Simulation summary

1. Ca₂V₂O₇(O₂) (C2/c): r2SCAN mean Ca on-site force constant 121 N/m, mean V on-site force constant 816 N/m, mean O on-site force constant 285 N/m
2. barium yttrium oxide (Fd3̄m), temp. 300 K: r2SCAN frequency below which phonons contribute 50% of κL 56 1/cm, frequency below which phonons contribute 90% of κL 152 1/cm
3. Nb₃AsP₆O₂₄ (R3): r2SCAN average Nb vibrational frequency ωav 267 1/cm, average As vibrational frequency ωav 162 1/cm, average P vibrational frequency ωav 639 1/cm, average O vibrational frequency ωav 497 1/cm
4. dolomite-type SrSn(BO₃)₂ (R3̄), temp. 600 K: r2SCAN lattice thermal conductivity along the a axis 4.4 W/mK, LTC along the b-axis 4.4 W/mK, lattice thermal conductivity along the c axis 2.6 W/mK
5. BaSrTe2 (P4/mmm): r2SCAN+rVV10 frequency of the highest phonon mode 154 1/cm, zone-center wavenumber νLO of the highest longitudinal mode 154 1/cm, average phonon frequency ⟨ω⟩ 88 1/cm, Debye characteristic temperature from the first moment of the phonon spectrum 169 K, largest gap in the phonon spectrum 0 1/cm, ZPE 16.4 meV per atom
6. Ba₂GaSbO₆ (Fm3̄m): r2SCAN computed SOC-corrected minimum direct gap 1.15 eV
7. HfGeTe (P4/nmm): r2SCAN+rVV10 volume per atom 22.9 Å³ per atom; vs observed: volume = 21.22 Å³/atom (diffraction)
8. Sr₂ScAlSe₅ (Cmc2₁), electron transport: r2SCAN with spin–orbit coupling absolute Seebeck coefficient S(T = 900 K) at doping level N = 1e+18 cm⁻³ -609 μV/K, absolute Seebeck coefficient S(T = 900 K) at doping level N = 1e+19 cm⁻³ -411 μV/K, absolute Seebeck coefficient S(T = 900 K) at doping level N = 1e+20 cm⁻³ -218 μV/K, absolute Seebeck coefficient S(T = 900 K) at doping level N = 1e+21 cm⁻³ -54 μV/K
9. barium yttrium tantalate (I4/m), electron transport: r2SCAN with spin–orbit coupling peak τ-scaled power factor σS²/τ at 300 K under the constraint abs(S) ≥ 100 μV K⁻¹ 21 ×10¹⁰ W/(m K² s)
10. 3R-molybdenum diselenide, electron transport: r2SCAN with spin–orbit coupling (remark: The undoped crystal's own electrons and holes change the coefficient by 10 μV/K or more up to 10¹⁸ per cm³ at 900 K, and the second set's often at heavier doping and lower temperature too. Those values hang on the gap, and on giving electrons and holes the same relaxation time. r2SCAN usually makes a gap too narrow. HSE06 gives these bands a gap of 1.37 eV) absolute Seebeck coefficient S(T = 900 K) at doping level N = 1e+18 cm⁻³ -578 μV/K, absolute Seebeck coefficient S(T = 900 K) at doping level N = 1e+19 cm⁻³ -573 μV/K, absolute Seebeck coefficient S(T = 900 K) at doping level N = 1e+20 cm⁻³ -380 μV/K, absolute Seebeck coefficient S(T = 900 K) at doping level N = 1e+21 cm⁻³ -192 μV/K
11. AlGeSe₃ (P3̄1m), temp. 300 K: r2SCAN+rVV10 frequency below which phonons contribute 50% of κL 46 1/cm, frequency below which phonons contribute 90% of κL 87 1/cm
12. L12 TaRh3 (Pm-3m): r2SCAN electron-phonon coupling strength 0.24, percentage of the electron-phonon coupling constant λ from the three lowest branches 16 %, superconducting transition temperature 0.00 K, superconducting Tc from anisotropic theory 0.00 K, renormalized Sommerfeld coefficient γ0(1 + λep) 5.4 mJ/(K² mol of formula units), total DOS at the Fermi level (both spins) 0.46 per eV per atom